{"formula": "KBe4As3", "sg": "P4/mmm", "xc": "PET-MAD-S 1.6 (machine-learned potential)", "elastic constant C44 [GPa]": 24.72, "Poisson's ratio (Hill average)": 0.208, "longitudinal speed of sound in a polycrystal [km/s]": 5.095, "transverse speed of sound in a polycrystal [km/s]": 3.094, "elastic Debye temperature [K]": 393.7}
{"formula": "InS", "sg": "R3̄m, rhombohedral", "xc": "HSE06+D3", "lattice constant a [Å]": 3.873, "lattice constant c [Å]": 25.02, "density [g/cm³]": 4.502, "mean distance to the nearest neighbour [Å]": 2.516, "shortest distance from S to its first shell of neighbours [Å]": 2.516, "longest distance from S to its first shell of neighbours [Å]": 2.516, "lab value": "InS (orthorhombic, Pnnm): density = 5.2 g/cm³ (298 K)"}
{"formula": "PbO₂", "sg": "Pnma, orthorhombic", "xc": "SevenNet-0 (machine-learned potential)", "formation energy [eV/atom]": -0.82, "lab value": "PbO2 (P42/mnm): formation enthalpy = -274.47 kJ/mol (298 K)"}
{"formula": "MoP₂", "sg": "Cmc2₁, orthorhombic", "case": "(100) plane strained biaxially by +1%", "xc": "vdW-DF3-opt1", "volume [Å³/atom]": 14.9}
{"formula": "D022-GaMn₃", "sg": "I4/mmm, tetragonal", "xc": "DFT (PBEsol)", "density of states within about 0.2 eV of the Fermi level [states/eV per atom]": 0.867, "mean Fermi velocity [10⁵ m/s]": 2.798, "spin polarisation near the Fermi level [%]": -48.56, "largest spin moment on one atom [μB]": 2.549, "lab value": "ordered moment = 3.29 μB (D0_22, for Mn, 2b site, total magnitude, tilted 21 deg from c-axis, neutron diffraction)"}
{"formula": "InCuNiCo", "sg": "Pmmm, orthorhombic", "xc": "optB86b-vdW", "volume [Å³/atom]": 13.1}
{"formula": "RbK2NaBr4", "sg": "P2/m", "case": "+3% biaxial strain in the (001) plane", "xc": "MACE-MPA-0 (machine-learned potential)", "energy relative to the unstrained cell [meV/atom]": 3.895, "mean in-plane stress, positive in tension [GPa]": 0.528}
{"formula": "Ga₂LuGe₂", "sg": "I4/mmm, tetragonal", "xc": "DFT (PBEsol)", "resistivity times mean free path, ρλ (along c) [10⁻¹⁶ Ω m²]": 20.66}
{"formula": "Pb3SnSTe3", "sg": "R3m", "case": "+2% uniaxial strain along [0001], other dimensions held", "xc": "hybrid DFT (HSE06)", "calculated smallest direct gap [eV]": 1.018, "energy relative to the unstrained cell [meV/atom]": 1.525, "uniaxial stress, positive in tension [GPa]": 0.712}
{"formula": "Ti₂ZrSe₆", "sg": "R3̄, rhombohedral", "xc": "rVV10", "volume [Å³/atom]": 23.7}
{"formula": "LaSrAsS", "sg": "R3m, rhombohedral", "xc": "r²SCAN+D3(BJ)-ATM", "remark": "without LO-TO splitting", "highest zone-center phonon frequency [cm-1]": 213}
{"formula": "half-Heusler PtMgSb", "xc": "DFT (r2SCAN)", "volume [Å³/atom]": 20.8}
{"formula": "LiN3", "sg": "I4/mcm", "xc": "hybrid DFT (HSE06)", "mean electron effective mass [m_e]": 0.95}
{"formula": "BClBrI", "sg": "P2₁/m, monoclinic", "case": "3 GPa", "xc": "PET-OMat-S+D3(BJ) (machine-learned potential)", "lowest optical phonon at the zone centre (negative if imaginary) [cm⁻¹]": 44.49}
{"formula": "L12 Ir₃Ta", "sg": "Pm3̄m, cubic", "case": "8 GPa", "xc": "DFT (LDA)", "calculated band gap [eV]": 0.00}
{"formula": "BaSbAs", "sg": "Amm2, orthorhombic", "case": "1.5 GPa", "xc": "DFT (LDA)", "remark": "doubtful", "density of states within about 0.2 eV of the Fermi level [states/eV per atom]": 0.303}
{"formula": "AgPd₂W", "sg": "P4/mmm, tetragonal", "xc": "EAM (force field)", "remark": "without LO-TO splitting", "highest zone-center phonon frequency [cm-1]": 187}
{"formula": "InLiSb", "sg": "P3̄m1, trigonal", "xc": "B1WC", "volume [Å³/atom]": 27.0}
{"formula": "lonsdaleite-type Sn", "xc": "PET-OMAD-S (machine-learned potential)", "remark": "metallic, and in good metals electrons carry most of the heat; the lattice part leaves out scattering by electrons, so may be too high", "lowest optical phonon at the zone centre (negative if imaginary) [cm⁻¹]": 27.10, "mean lattice thermal conductivity at 300 K [W/(m K)]": 7.430, "lattice thermal conductivity across the c axis at 300 K [W/(m K)]": 7.170, "lattice thermal conductivity along the c axis at 300 K [W/(m K)]": 7.952, "mean lattice thermal conductivity at 300 K with a single isotope of each element [W/(m K)]": 7.657, "lab value": "Sn (white, I41/amd): thermal conductivity = 62.8 W/(m K) (273 K); Sn (β (white tin), I41/amd): thermal conductivity = 0.759 W/(cm K) (single crystal, in the basal plane, 273.2 K), thermal conductivity = 0.527 W/(cm K) (single crystal, along c, 273.2 K)"}
{"formula": "PdNiTcSe₆", "sg": "P312, trigonal", "xc": "PBEsol+SOC", "remark": "doubtful: a missing or small moment may come from starting with too little spin, or none", "net magnetic moment [μB/atom]": 0.01}
{"formula": "MnTe₂", "sg": "P6₃/mmc, hexagonal", "xc": "r²SCAN+rVV10", "remark": "not the ground state", "volume [Å³/atom]": 26.6, "lab value": "MnTe2 (Pa-3): volume = 27.89 Å³/atom (diffraction)"}
{"formula": "MoHfS₃Te", "sg": "P3m1, trigonal", "xc": "HSE06+D3(BJ)", "lowest optical phonon at the zone centre (negative if imaginary) [cm⁻¹]": 30.24}
{"formula": "TaBa₂ScO₆", "sg": "Amm2, orthorhombic", "xc": "MS1", "remark": "doubtful", "hole mass (harmonic mean over directions) [m_e]": 1.692}
{"formula": "RbAgCdTe2", "sg": "I-4m2", "xc": "PET-MAD-S 1.6+D3(BJ) (machine-learned potential)", "elastic constant C44 [GPa]": 7.68, "Poisson's ratio (Hill average)": 0.333, "longitudinal speed of sound in a polycrystal [km/s]": 2.497, "transverse speed of sound in a polycrystal [km/s]": 1.250, "elastic Debye temperature [K]": 132.4}
{"formula": "In₂S₂BrI", "sg": "Pmm2, orthorhombic", "xc": "HSE06+D3(BJ)", "remark": "doubtful", "mean electron effective mass [m_e]": 0.64}
{"formula": "LaKSe₂", "sg": "P6₃/mmc, hexagonal", "xc": "r²SCAN+D3(BJ)-ATM", "remark": "without LO-TO splitting", "highest zone-center phonon frequency [cm-1]": 196}
{"formula": "FeRuZrSc", "sg": "F4̄3m, cubic", "xc": "hybrid DFT (HSE06)", "lowest optical phonon at the zone centre (negative if imaginary) [cm⁻¹]": 200.9}
{"formula": "Zn₈S₅Te₃", "sg": "P3m1, trigonal", "xc": "Stillinger-Weber (force field)", "elastic constant C44 [GPa]": 25.06, "Poisson's ratio (Hill average)": 0.350, "longitudinal speed of sound in a polycrystal [km/s]": 5.626, "transverse speed of sound in a polycrystal [km/s]": 2.702, "elastic Debye temperature [K]": 317.6}
{"formula": "ZrInSn", "sg": "Cmcm", "xc": "DFT (PBEsol)", "formation energy [eV/atom]": -0.44}
{"formula": "PdKRbBr₄", "sg": "Pmmm, orthorhombic", "xc": "DFT (r2SCAN)", "static dielectric constant": 5.0}
{"formula": "Ni₄MoNbSi₆", "sg": "Pm, monoclinic", "xc": "DFT (r2SCAN)", "formation energy [eV/atom]": -0.31}
{"formula": "AlGaLi₂Se₂S₂", "sg": "C2, monoclinic", "xc": "hybrid DFT (HSE06)", "calculated band gap [eV]": 3.18}